Computed values

formula, space group, case, theory, remark, result, observed
PtNi₃Al₄, P4/mmm, uniaxially strained by -3% along [110], DFT-PBEsol, -, D(E) averaged from about 0.2 eV below to about 0.2 eV above E_F 0.423 states/eV per atom; E_strained − E_unstrained 5.412 meV atom⁻¹; σ_uniaxial (tensile > 0) -4.232 GPa, -
Mo₂SSe₃, P-6m2, -, DFT-r2SCAN, doubtful: it includes the strain energy of another functional's geometry, energy relative to the ordered P3m1 structure 2.502 meV atom⁻¹, -
ReSSe, R3m, -, DFT (LDA), -, min. optical phonon freq. at Γ (imag. as negative) 149.8 cm-1, -
YScIn₂N₄, Cm, -, DFT-r2SCAN, -, hole conductivity effective mass (directional harmonic mean) 0.572 mₑ, -
CdZnS₂, P-4m2, biaxially strained by -4.5% in the (001) plane, Stillinger-Weber (force field), -, E_strained − E_unstrained 34.45 meV atom⁻¹; direction-averaged in-plane stress σ_ip (positive for tension) -5.378 GPa, -
SrCaC₂O₆, Pmc2₁, biaxially strained by +0.75% in the (001) plane, DFT (LDA), doubtful, hole conductivity effective mass (directional harmonic mean) 3.640 mₑ, -
silver tantalate, R-3c, -, BLYP, -, average volume per atom 13 Å³/atom, AgTaO3 (R3c): volume = 12.10 Å³/atom (diffraction)
B₃AlN₂As₂, P3m1, -, DFT-PBEsol, -, formation enthalpy -0.2 eV/atom, -
CsGeCl3, R3m, -, DFT-PBEsol, doubtful, isotropic aggregate V_P 2.783 km/s; transverse wave speed c_T in a polycrystalline solid 1.716 km/s; Debye temperature from elastic constants 182.4 K, -
Sr₂HfGeO₆, Fm-3m, -, DFT (LDA), -, computed E_g^dir 3.916 eV, -
mu-Nb₇Co₆, -, biaxially strained by -0.75% in the (0001) plane, DFT-PBE, -, average volume per atom 14 Å³/atom, -
LaH2F, P6/mmm, -0.8% uniaxial strain along [11-20], DFT (LDA), -, average volume per atom 17 Å³/atom, -
ilmenite-type MnSnO3, R-3, -, TPSS, doubtful: the gap is so narrow that the bands may be crossed or inverted, computed E_g^dir 0.193 eV, -
SnWO₅, Pm, -, DFT-HSE06, -, computed E_gap 1.8 eV, -
Al₂PAs, R3m, biaxially strained by -2% in the (0001) plane, GFN1-xTB (tight binding), -, E_strained − E_unstrained 8.092 meV atom⁻¹; direction-averaged in-plane stress σ_ip (positive for tension) -3.119 GPa, -
Bi₂CoAlO₆, R3, -, DFT-PBEsol, -, m_e* 0.90 mₑ, -